Calculated properties

With DFT-PBE, we obtain for ZrTi2VSi4 [Pmmm, orthorhombic] a density of states within about 0.2 eV of the Fermi energy of 0.598 states/eV per atom.

With DFT-PBEsol, we obtain for CuCoAl [Pmmm, orthorhombic] a density of states within about 0.2 eV of the Fermi energy of 0.592 states/eV per atom, a mean magnitude of the group velocity on the Fermi surface of 4.639 10⁵ m/s, a G_Hill of 67.09 GPa, a VRH Young's modulus of 173.1 GPa, an isotropic Poisson ratio (VRH) of 0.290 and a v_L (polycrystal) of 6.135 km s⁻¹.

With DFT-PBEsol, we obtain for WRe7 [Pmmm, orthorhombic] a density of states within about 0.2 eV of the Fermi energy of 0.810 states/eV per atom.

Calculations on PtMoSi [P-62m, hexagonal] (at 3 gigapascals) with DFT-r2SCAN yield a density of states within about 0.2 eV of the Fermi energy of 0.545 states/eV per atom.

With DFT-PBEsol, we obtain for YRu3Si2 [P6/mmm] (-2% biaxial strain in the (0001) plane) (remark: doubtful: the k-mesh, or the interpolation on it, may be too coarse) a density of states within about 0.2 eV of the Fermi energy of 0.936 states/eV per atom.

With TPSS, we obtain for Ni4CuSn5 [P4/m, tetragonal] a density of states within about 0.2 eV of the Fermi energy of 0.556 states/eV per atom.

With DFT-PBE, we obtain for Ti2W3 [Fmmm] (-2.25% biaxial strain in the (010) plane) a density of states within about 0.2 eV of the Fermi energy of 1.106 states/eV per atom, an E(ε) − E(0) of 18.67 meV atom⁻¹ and an average in-plane stress (tensile positive) of -8.053 GPa.

Calculations on Ta2Si3C5 [P3m1, trigonal] (+1.5% [0001] uniaxial strain) with WC yield a density of states within about 0.2 eV of the Fermi energy of 0.240 states/eV per atom.

Calculations on antiperovskite Co3GaN with DFT-r2SCAN yield a density of states within about 0.2 eV of the Fermi energy of 0.345 states/eV per atom, a spin polarisation in the vicinity of the Fermi level of -47.53 % and a largest local spin magnetic moment μ_spin of 1.076 Bohr magnetons.

Calculations on CoNi2Si6 [I4/mmm] (+2% uniaxial strain along [100]) with DFT-r2SCAN yield a density of states within about 0.2 eV of the Fermi energy of 0.158 states/eV per atom.

Calculations on ScB3N4 [P-6m2, hexagonal] with r2SCAN+rVV10 yield a density of states within about 0.2 eV of the Fermi energy of 0.245 states/eV per atom.

With DFT-PBEsol, we obtain for BaNi2As2 [C2/m, monoclinic] (under biaxial strain of -0.8% in the (001) plane) a density of states within about 0.2 eV of the Fermi energy of 0.693 states/eV per atom, an E(ε) − E(0) of 1.139 meV atom⁻¹ and an average in-plane stress (tensile positive) of -1.142 GPa.

With rev-vdW-DF2, we obtain for TaMoSe2Te2 [P-6m2] (-2.4% uniaxial strain along [1-100]) a density of states within about 0.2 eV of the Fermi energy of 0.558 states/eV per atom, an E(ε) − E(0) of 4.902 meV atom⁻¹ and a uniaxial stress σ (positive in tension) of -2.788 GPa.

With DFT-r2SCAN, we obtain for TaVN2 [P4/mmm, tetragonal] a density of states within about 0.2 eV of the Fermi energy of 0.502 states/eV per atom, a mean magnitude of the group velocity on the Fermi surface of 4.389 10⁵ m/s, a spin polarisation in the vicinity of the Fermi level of 40.18 % and a largest local spin magnetic moment μ_spin of 1.958 Bohr magnetons.

With DFT-r2SCAN, we obtain for HfNbN2 [P4/mmm, tetragonal] a density of states within about 0.2 eV of the Fermi energy of 0.443 states/eV per atom and a mean magnitude of the group velocity on the Fermi surface of 8.089 10⁵ m/s.

With DFT-PBEsol, we obtain for RhCoAl2 [P4/mmm, tetragonal] a density of states within about 0.2 eV of the Fermi energy of 0.381 states/eV per atom and a mean magnitude of the group velocity on the Fermi surface of 3.732 10⁵ m/s.

With DFT (LDA), we obtain for MoReB2 [I41md, tetragonal] a density of states within about 0.2 eV of the Fermi energy of 0.584 states/eV per atom.

Calculations on TaNiGe2 [I4/mmm, tetragonal] with rev-vdW-DF2 yield a density of states within about 0.2 eV of the Fermi energy of 0.862 states/eV per atom and a mean magnitude of the group velocity on the Fermi surface of 2.762 10⁵ m/s.

In the lab, HfC (Fm-3m) shows a shear modulus of 179 GPa (rock salt), a Young's modulus of 420 GPa (rocksalt, 298 K), a C11 of 500 GPa, a C12 of 114 GPa (B1 NaCl, 298 K) and a C44 of 180 GPa. Calculations on rock-salt HfC [Fm-3m, cubic] with DFT-PBE yield a density of states within about 0.2 eV of the Fermi energy of 0.133 states/eV per atom, a G_Hill of 195.4 GPa, a VRH Young's modulus of 465.6 GPa, a C11 of 529.4 GPa, a C12 of 112.4 GPa and a C44 of 187.2 GPa.

Calculations on a 2D form of NbSSe with DFT-PBE yield a density of states within about 0.2 eV of the Fermi energy of 0.940 states/eV per atom.

With LAK, we obtain for BaAl4 [I4/mmm] (+1.5% uniaxial strain along [001], other dimensions held) a density of states within about 0.2 eV of the Fermi energy of 0.228 states/eV per atom.

Calculations on Nb4AsP3 [C2, monoclinic] (+2% [010] uniaxial strain) with BLYP (remark: doubtful) yield a density of states within about 0.2 eV of the Fermi energy of 0.174 states/eV per atom.

With DFT-PBEsol, we obtain for SnZnS2 [P4/mmm] a density of states within about 0.2 eV of the Fermi energy of 0.224 states/eV per atom.

Calculations on GeSi4C4Sn [P3m1, trigonal] (at 6 gigapascals) with r2SCAN+rVV10 yield a density of states within about 0.2 eV of the Fermi energy of 0.167 states/eV per atom.

With DFT-r2SCAN, we obtain for Ga3Te2S [P-3m1] (remark: doubtful) a density of states within about 0.2 eV of the Fermi energy of 0.404 states/eV per atom.

With DFT-PBEsol, we obtain for RuWCN [P63mc] a density of states within about 0.2 eV of the Fermi energy of 0.642 states/eV per atom.

With DFT-r2SCAN, we obtain for KAlNb2O6 [P4/mmm, tetragonal] (in the KScNb2O6 lattice) a density of states within about 0.2 eV of the Fermi energy of 0.186 states/eV per atom.

With rev-vdW-DF2, we obtain for Sn2AsI [Pmc21, orthorhombic] (-0.8% [001] uniaxial strain) a density of states within about 0.2 eV of the Fermi energy of 0.205 states/eV per atom, an E(ε) − E(0) of 0.191 meV atom⁻¹ and a uniaxial stress σ (positive in tension) of -0.230 GPa.

With DFT (LDA), we obtain for rock-salt ZrC a density of states within about 0.2 eV of the Fermi energy of 0.151 states/eV per atom and a mean magnitude of the group velocity on the Fermi surface of 5.631 10⁵ m/s.

With DFT-PBEsol, we obtain for Sr2FeSeO6 [Fm-3m] (on the lattice of Sr2FeSO6) (remark: doubtful) a density of states within about 0.2 eV of the Fermi energy of 0.209 states/eV per atom and a spin polarisation in the vicinity of the Fermi level of -36.48 %.

With DFT-PBEsol, we obtain for Fe3Co2 [I4/mmm, tetragonal] (under biaxial strain of +1.5% in the (001) plane) a density of states within about 0.2 eV of the Fermi energy of 0.689 states/eV per atom, a spin polarisation in the vicinity of the Fermi level of -57.43 %, a largest local spin magnetic moment μ_spin of 2.716 Bohr magnetons, an E(ε) − E(0) of 4.149 meV atom⁻¹ and an average in-plane stress (tensile positive) of 4.229 GPa.

With DFT-r2SCAN, we obtain for TiHf2NbC4 [C2/m, monoclinic] (under biaxial strain of +1.6% in the (100) plane) a density of states within about 0.2 eV of the Fermi energy of 0.218 states/eV per atom, an E(ε) − E(0) of 10.67 meV atom⁻¹ and an average in-plane stress (tensile positive) of 8.964 GPa.